We ran MACE-MPA-0 (machine-learned potential) on tetragonal HfZr₂NbO₈ (hafnium zirconium niobium oxide) (I-4) and found that its elastic constant C11 is 387.2 GPa, its elastic constant C12 is 132.9 GPa, its elastic constant C13 is 98.02 GPa, its elastic constant C33 is 322.1 GPa and its elastic constant C44 is 11.91 GPa. We ran MACE-MPA-0 (machine-learned potential) on cubic intermetallic CdRhPtBi (F-43m) and found that its elastic constant C11 is 105.2 GPa, its elastic constant C12 is 115.7 GPa and its elastic constant C44 is 29.15 GPa. When Fe (Fm-3m) is calculated with GGA-PBEsol (remark: doubtful), the elastic constant C11 is 454.2 GPa, the elastic constant C12 is 222.7 GPa, the largest on-site spin moment is 0.414 μB, the Poisson's ratio νH in the Hill approximation is 0.240 and the aggregate compressional wave velocity VP is 7.669 km s⁻¹. As measured, Fe (Im-3m) has a longitudinal speed of sound of 5.85 km/s (293 K, isotropic solid). As measured, Fe (fcc, Fm-3m) has an ordered moment of 0.7 μB (for Fe, metastable fcc phase). As measured, Fe (α, Im-3m) has a Poisson's ratio of 0.28 (293 K). When Ga3SbN4 (P-43m) is calculated with PET-MAD-S 1.6 (machine-learned potential) (remark: doubtful: the cell is unstable against strain in DFT), the elastic constant C11 is 189.6 GPa, the elastic constant C12 is 107.8 GPa and the elastic constant C44 is -281.5 GPa. When rhombohedral AgNa₃O₂ (silver sodium oxide) (R-3m) is calculated with GGA-PBEsol, the elastic constant C11 is 54.23 GPa, the elastic constant C12 is 33.59 GPa, the elastic constant C13 is 29.48 GPa, the elastic constant C33 is 42.46 GPa and the elastic constant C44 is 1.42 GPa. We ran PET-OMat-S (machine-learned potential) on PtCuAl3 (I4mm) and found that its elastic constant C11 is 179.6 GPa, its elastic constant C12 is 88.33 GPa, its elastic constant C13 is 106.1 GPa, its elastic constant C33 is 157.6 GPa and its elastic constant C44 is -3.21 GPa. We ran PET-OMAD-S (machine-learned potential) on rhombohedral intermetallic AuAgSn (R3m) and found that its elastic constant C11 is 78.90 GPa, its elastic constant C12 is 78.36 GPa, its elastic constant C13 is 80.85 GPa, its elastic constant C33 is 150.2 GPa and its elastic constant C44 is 10.80 GPa. We ran MACE-MPA-0 (machine-learned potential) on cubic intermetallic TbIn₂Ga (Fm-3m) and found that its elastic constant C11 is 11.92 GPa, its elastic constant C12 is 52.30 GPa and its elastic constant C44 is -4.28 GPa. When CaZn5O6 (P3m1) is calculated with rigid-ion Morse (force field) (remark: doubtful: the cell is unstable against strain in DFT), the elastic constant C11 is 166.3 GPa, the elastic constant C12 is 103.8 GPa, the elastic constant C13 is 101.3 GPa, the elastic constant C33 is 202.4 GPa and the elastic constant C44 is -14.05 GPa. When rhombohedral MgIrSb₂ (magnesium iridium antimonide) (R3m) is calculated with PET-OMat-S (machine-learned potential), the elastic constant C11 is 29.46 GPa, the elastic constant C12 is 106.7 GPa, the elastic constant C13 is 45.09 GPa, the elastic constant C33 is 51.16 GPa and the elastic constant C44 is -48.73 GPa. We ran PET-MAD-S 1.6+D3(BJ) (machine-learned potential) on tetragonal Zr₂Ba₂N₃F₃ (P-4m2) and found that its elastic constant C11 is 213.6 GPa, its elastic constant C12 is 84.48 GPa, its elastic constant C13 is 63.47 GPa, its elastic constant C33 is 218.5 GPa and its elastic constant C44 is -152.8 GPa. When trigonal CuHgO₂ (copper mercury oxide) (P3m1) is calculated with MACE-MPA-0 (machine-learned potential), the elastic constant C11 is 82.35 GPa, the elastic constant C12 is 81.90 GPa, the elastic constant C13 is 59.98 GPa, the elastic constant C33 is 171.0 GPa and the elastic constant C44 is -70.18 GPa. When Ti (Im-3m) is calculated with GGA-PBE (remark: doubtful: the cell is unstable against strain in DFT), the elastic constant C11 is 92.55 GPa, the elastic constant C12 is 113.7 GPa and the elastic constant C44 is 41.45 GPa. We ran PET-OMAD-S (machine-learned potential) on tetragonal Ti₂RbCP (P4mm) and found that its elastic constant C11 is 103.9 GPa, its elastic constant C12 is 68.16 GPa, its elastic constant C13 is 22.14 GPa, its elastic constant C33 is 63.45 GPa and its elastic constant C44 is 0.28 GPa. When face-centered cubic nickel is calculated with GGA-PBE, the elastic constant C11 is 270.0 GPa, the elastic constant C12 is 153.5 GPa, the elastic constant C44 is 127.7 GPa, the Poisson's ratio νH in the Hill approximation is 0.291, the aggregate compressional wave velocity VP is 5.991 km s⁻¹ and the transverse elastic wave velocity in the polycrystal is 3.251 km s⁻¹. Experiment gives Ni (Fm-3m) a C11 of 248.1 GPa (fcc, 298 K), a C12 of 153 GPa (fcc, 300 K), a C44 of 122 GPa (single crystal, 298 K, zero magnetic field), a Poisson's ratio of 0.31 (293 K), a longitudinal speed of sound of 5480 m/s and a transverse speed of sound of 3.15 km/s. When cubic Tl₃RuF₆ (thallium ruthenium fluoride) (Fm-3m) is calculated with SevenNet-l3i5 (machine-learned potential), the elastic constant C11 is 68.96 GPa, the elastic constant C12 is 8.02 GPa and the elastic constant C44 is -22.36 GPa. We ran GGA-PBE on cubic intermetallic CoPt (Pm-3m) (remark: doubtful: the cell is unstable against strain in DFT) and found that its elastic constant C11 is 115.8 GPa, its elastic constant C12 is 252.0 GPa and its elastic constant C44 is 121.7 GPa. We ran MACE-MPA-0 (machine-learned potential) on tetragonal ZrBa₂Si₂O₈ (P4bm) and found that its elastic constant C11 is 180.8 GPa, its elastic constant C12 is 74.11 GPa, its elastic constant C13 is 49.84 GPa, its elastic constant C33 is 87.12 GPa and its elastic constant C44 is -24.27 GPa. We ran PET-MAD-S 1.6 (machine-learned potential) on tetragonal BiTlTe₂ (bismuth thallium telluride) (I4/mcm) (remark: doubtful: the cell is unstable against strain in DFT) and found that its elastic constant C11 is 30.90 GPa, its elastic constant C12 is 13.01 GPa, its elastic constant C13 is 12.40 GPa, its elastic constant C33 is 45.24 GPa and its elastic constant C44 is -29.69 GPa. We ran MACE-MPA-0 (machine-learned potential) on rhombohedral ordered PbS₀.₄Se₀.₂Te₀.₄ (R3m) and found that its elastic constant C11 is 37.57 GPa, its elastic constant C12 is 39.33 GPa, its elastic constant C13 is 6.35 GPa, its elastic constant C33 is 15.62 GPa and its elastic constant C44 is 7.66 GPa. We ran MACE-MPA-0 (machine-learned potential) on Ba4Sb3 (I-43d) and found that its elastic constant C11 is 11.40 GPa, its elastic constant C12 is 16.99 GPa and its elastic constant C44 is 2.51 GPa. When tetragonal intermetallic AlMo (P4/mmm) is calculated with GGA-PBE (remark: doubtful: the cell is unstable against strain in DFT), the elastic constant C11 is 326.7 GPa, the elastic constant C12 is 96.95 GPa, the elastic constant C13 is 116.5 GPa, the elastic constant C33 is 269.8 GPa and the elastic constant C44 is 82.73 GPa. When hexagonal barium zirconium sulfide (P6₃/mmc) is calculated with PET-MAD-S 1.6 (machine-learned potential), the elastic constant C11 is 76.19 GPa, the elastic constant C12 is 30.51 GPa, the elastic constant C13 is 12.99 GPa, the elastic constant C33 is 119.0 GPa and the elastic constant C44 is -14.37 GPa. We ran PET-OMat-S (machine-learned potential) on rhombohedral tin monoxide (R-3m) (keeping the NiO lattice) and found that its elastic constant C11 is 86.42 GPa, its elastic constant C12 is 389.5 GPa, its elastic constant C13 is 664.1 GPa, its elastic constant C33 is -185.2 GPa and its elastic constant C44 is 120.8 GPa. We ran PET-OMat-S (machine-learned potential) on Au4Ag5In3 (P3m1) and found that its elastic constant C11 is 128.1 GPa, its elastic constant C12 is 77.76 GPa, its elastic constant C13 is 61.32 GPa, its elastic constant C33 is 143.5 GPa and its elastic constant C44 is 12.80 GPa. We ran PET-OMAD-S (machine-learned potential) on rhombohedral V₂CSi (R-3m) and found that its elastic constant C11 is 275.1 GPa, its elastic constant C12 is 141.3 GPa, its elastic constant C13 is 142.1 GPa, its elastic constant C33 is 389.8 GPa and its elastic constant C44 is -5.39 GPa. When cubic Ni₂AgGe (nickel silver germanide) (Fm-3m) (keeping the Ni₂ZnGe lattice) is calculated with MACE-MPA-0 (machine-learned potential), the elastic constant C11 is 235.3 GPa, the elastic constant C12 is 238.2 GPa and the elastic constant C44 is 38.85 GPa. When cubic gold(I) chloride (Fm-3m) is calculated with revPBE (remark: doubtful: the cell is unstable against strain in DFT), the elastic constant C11 is 18.01 GPa, the elastic constant C12 is 54.60 GPa and the elastic constant C44 is 1.09 GPa. We ran GFN1-xTB (tight binding) on fcc platinum and found that its elastic constant C11 is 198.2 GPa, its elastic constant C12 is 189.6 GPa and its elastic constant C44 is -20.44 GPa. Measurements on Pt (Fm-3m) find a C11 of 346.7 GPa (fcc, 298 K), a C12 of 254 GPa (extrapolated to 0 K) and a C44 of 76.5 GPa (fcc). We ran PET-OMat-S (machine-learned potential) on trigonal Ga₂B₂N₃P (P3m1) and found that its elastic constant C11 is 199.5 GPa, its elastic constant C12 is 219.1 GPa, its elastic constant C13 is 73.47 GPa, its elastic constant C33 is 451.2 GPa and its elastic constant C44 is 19.79 GPa. We ran GGA-PBE on Bi2O2S (I4/mmm) (remark: doubtful: the cell is unstable against strain in DFT) and found that its elastic constant C11 is 158.1 GPa, its elastic constant C12 is 70.65 GPa, its elastic constant C13 is 39.34 GPa, its elastic constant C33 is 132.1 GPa and its elastic constant C44 is -7.79 GPa. When rhombohedral intermetallic Ru₂CoNiPt₄ (R-3m) is calculated with SevenNet-0 (machine-learned potential), the elastic constant C11 is 356.3 GPa, the elastic constant C12 is 245.2 GPa, the elastic constant C13 is 205.9 GPa, the elastic constant C33 is 385.1 GPa and the elastic constant C44 is 15.71 GPa.